Simulation summary

Ga2MoAs4 in P-6m2 by r2SCAN -> volume 21.5 Å³ per atom
MoNiO3 in Cmcm by r2SCAN+U -> volume 10.3 Å³ per atom
MgGd2O4 in P-3m1 by r2SCAN -> volume 13.4 Å³ per atom
Y2Sr3P4 in C2/m by r2SCAN -> volume 27.6 Å³ per atom
InZnTe in Pm by r2SCAN+rVV10 -> volume 27.8 Å³ per atom
ScAuGe in F-43m by SCAN -> volume 19.7 Å³ per atom [measured: ScAuGe (P63mc): volume = 18.34 Å³/atom (diffraction)]
LaMnGa3 in Pm-3m by SCAN -> volume 20.1 Å³ per atom
TaPtCu in Pnma by r2SCAN -> volume 14.9 Å³ per atom
VHfMg2 in P4/m by r2SCAN -> volume 20.1 Å³ per atom
PtY2P2S in P1 by r2SCAN+rVV10 -> volume 21.9 Å³ per atom
ZrAl2O5 in Pbam by r2SCAN -> volume 9.7 Å³ per atom
AgNa2SiO4 in P4/nmm by HSE06 -> volume 14.3 Å³ per atom